Calculated properties

Task: estimate the GGA-PBE result for CrZrP (Pnma, orthorhombic).
Answer: V/N 15 A^3/atom

Task: estimate the HSE result for Be$_{2}$HBO$_{3}$F$_{2}$ (P1, triclinic).
Answer: V/N 8 A^3/atom

Q: What does r²SCAN give for Al$_{2}$PtRh (P4/mmm, tetragonal)?
A: The V/N is 14 A^3/atom.

Q: What does BEEF-vdW give for InFeSr$_{2}$O$_{5}$ (Ima2, orthorhombic)?
A: The V/N is 15 A^3/atom.

Q: What does r²SCAN give for Pu$_{3}$K$_{2}$O$_{10}$ (I4/mmm, tetragonal)?
A: The V/N is 15 A^3/atom.

Q: What does GGA-PBE give for MnLuLa$_{2}$O$_{6}$ (P2$_{1}$/c, monoclinic)?
A: The V/N is 14 A^3/atom.

Task: estimate the r²SCAN result for Na$_{3}$CO$_{3}$F (R32, rhombohedral).
Answer: V/N 12 A^3/atom

Task: estimate the GGA-PBE result for ZrV2H2 (I-4).
Answer: V/N 11 A^3/atom

Experimentally, BiF3 (Fm-3m) has a volume of 12.10 Å³/atom (295 K, diffraction).
Q: What does HSE06+D3 give for bismuth(III) fluoride (R$\bar{3}$, rhombohedral)?
A: The V/N is 16 A^3/atom.

Task: estimate the GGA-PBE result for Ta6AlGe (C2).
Answer: V/N 18 A^3/atom

Q: What does r²SCAN+rVV10 give for AlPNCl5 (P-1)?
A: The V/N is 26 A^3/atom.

Q: What does r²SCAN+U give for NiSbF$_{8}$ (C2/m, monoclinic)?
A: The V/N is 13 A^3/atom.

Q: What does r²SCAN give for Cu$_{2}$GeO$_{4}$ (P2/m, monoclinic)?
A: The V/N is 10 A^3/atom.

Task: estimate the r²SCAN+rVV10 result for HgYCsS$_{3}$ (Cmcm, orthorhombic).
Answer: V/N 28 A^3/atom

Task: estimate the r²SCAN result for CsNi2Te2 (I4/mmm).
Answer: V/N 27 A^3/atom

Experimentally, NaMnO2 (C2/m) has a volume of 10.70 Å³/atom (diffraction).
Task: estimate the PBE0 result for α-sodium manganese(III) oxide (C2/m, monoclinic).
Answer: V/N 11 A^3/atom

Q: What does r²SCAN give for SrMgVN3 (P21/c)?
A: The V/N is 14 A^3/atom.

Task: estimate the r²SCAN+rVV10 result for HoOI (P4/nmm).
Answer: V/N 23 A^3/atom

Task: estimate the r²SCAN result for Sr2AsCl (Pnma).
Answer: V/N 30 A^3/atom

Task: estimate the r²SCAN result for H$_{2}$B$_{4}$O$_{7}$ (P2$_{1}$, monoclinic).
Answer: V/N 7 A^3/atom

Task: estimate the HSE result for Be5BCN3 (P-6m2).
Answer: V/N 7 A^3/atom

Q: What does r²SCAN give for lanthanum disilicide (Cmmm, orthorhombic)?
A: The V/N is 22 A^3/atom.

Q: What does HSEsol give for CaGe$_{2}$Cl$_{4}$ (C2/m, monoclinic)?
A: The V/N is 25 A^3/atom.

Q: What does r²SCAN+rVV10 give for InTlCl$_{2}$ (P2$_{1}$/m, monoclinic)?
A: The V/N is 29 A^3/atom.